First-principles data

InAl2NP2 in Imm2 (-1.5% biaxial strain in the (001) plane) was studied in DFT-HSE06, where its calculated Eg (direct) equals 1.774 eV.
Zn2SiO4 in Fd-3m was studied in HSEsol+SOC, where its calculated Eg (direct) equals 4.683 eV. Experiment gives Zn2SiO4 (willemite, R-3) a band gap of 5.4 eV.
Within DFT-PBEsol, KNaCs2Se2 in P4mm is found to have a calculated Eg (direct) of 1.559 eV.
Within DFT-HSE06, Al4GeHfO10 in Amm2 (at 2.5 GPa) is found to have a calculated Eg (direct) of 6.032 eV.
B2NP in I-42d was studied in GFN1-xTB (tight binding), where its calculated Eg (direct) equals 2.902 eV.
Within DFT-HSE06, Rb4CdP2 in R-3m is found to have a calculated Eg (direct) of 1.404 eV, an orientationally averaged effective hole mass (harmonic average) of 2.064 m_e, a Voigt–Reuss–Hill shear modulus of 7.18 GPa, a Hill-averaged Young's modulus of 18.58 GPa, a C11 of 26.23 GPa and a C12 of 9.68 GPa.
Within r2SCAN+D3(BJ), ordered In0.5Al0.5Cl3 in C2 ((001) plane strained biaxially by +1%, remaining dimensions unchanged) is found to have a calculated Eg (direct) of 4.413 eV.
Within DFT-HSE06, stannite-type CuMn2InSe4 in I-42m (-1.5% biaxial strain in the (001) plane) is found to have a calculated Eg (direct) of 1.909 eV, a maximum atom-resolved spin moment of 4.502 Bohr magnetons, an E(ε) − E(0) of 1.879 meV atom⁻¹ and a ⟨σ∥⟩ (tension positive) of -0.816 GPa.
CsRbK2Br4 in P2/m was studied in DSH, where its calculated Eg (direct) equals 7.614 eV.
NaBaBi in P4/nmm was studied in DFT-HSE06, where its calculated Eg (direct) equals 0.993 eV.
GeSi4 in C2/m was studied in DFT-PBEsol, where its calculated Eg (direct) equals 0.801 eV.
K2ScSbTe3S in Pm (under uniaxial strain of -2.4% in the [001] direction) was studied in HSEsol, where its calculated Eg (direct) equals 1.987 eV.
In2AlGa3As6 in P1 (lattice fixed to that of In2AlGa3P6) was studied in DFT-HSE06, where its calculated Eg (direct) equals 1.935 eV.
Within evGW@r2SCAN, B4P3N in Imm2 (+3% (010) biaxial strain) is found to have a calculated Eg (direct) of 1.483 eV.
Within DFT-HSE06, NaSbS2 in R3m is found to have a calculated Eg (direct) of 1.785 eV. As measured, NaSbS2 (alloy, Fm-3m) has a smallest direct gap of 2.0 eV (film, optical absorption).
Within r2SCAN+rVV10, Hf3Zr2S6Se4 in P3m1 (at 2 GPa) is found to have a calculated Eg (direct) of 0.987 eV.
Within DFT-r2SCAN, MgCd2HgTe4 in Amm2 is found to have a calculated Eg (direct) of 0.802 eV.
F in C2/m (at 4.5 GPa) was studied in DD-r2SCANH, where its calculated Eg (direct) equals 10.12 eV.
Within DFT (LDA), CaIn2Se4 in Fd-3m is found to have a calculated Eg (direct) of 0.731 eV.
Within rVV10, Sn3MgO4 in Amm2 is found to have a calculated Eg (direct) of 2.008 eV.
Bi4As2Se3O in Cm was studied in DFT-HSE06, where its calculated Eg (direct) equals 0.785 eV.
Within DFT-HSE06, rhombohedral Al4C3 in R-3m (-1% (10-10) biaxial strain) is found to have a calculated Eg (direct) of 2.865 eV.
CsNa2Bi in Pmmn (under uniaxial strain of -1% in the [010] direction) was studied in DFT-HSE06, where its calculated Eg (direct) equals 0.428 eV.
Within mTASK, CdHgZn2Se4 in P3m1 is found to have a calculated Eg (direct) of 1.397 eV.